At the LDA level, α-NiS (space group P6₃/mmc) (uniaxial strain ∥ [11̄00]: +0.75%) shows a volume of 12.5 Å³/atom. Measurements on unstrained NiS (P63/mmc) find a volume of 13.60 Å³/atom (diffraction).

According to r²SCAN, CaAuAs (space group P6₃/mmc) (+2% biaxial strain parallel to (101̄0)) has a volume of 23.1 Å³/atom.

At the PET-OMAD-S (machine-learned potential) level, BeCd3S3Se (space group R3m) shows an elastic constant C44 of 16.75 GPa, a Poisson's ratio (Hill average) of 0.373, a longitudinal speed of sound in a polycrystal of 4.189 km/s, a transverse speed of sound in a polycrystal of 1.886 km/s and an elastic Debye temperature of 223.3 K.

According to rev-vdW-DF2, ordered GeS₀.₂₅Se₀.₇₅ (space group Pm) (-3% biaxial strain in (001), no Poisson relaxation) has a mean distance to the nearest neighbour of 2.524 Å, a shortest distance from Ge to its first shell of neighbours of 2.440 Å and a longest distance from Ge to its first shell of neighbours of 2.609 Å.